Simulation summary

SrCd(CO3)2 (R-3); r²SCAN; volume: 12.9 Å³/atom
S (P3221); r2SCAN+rVV10; volume: 23.8 Å³/atom [experiment: S (Fddd): volume = 25.76 Å³/atom (298 K, diffraction)]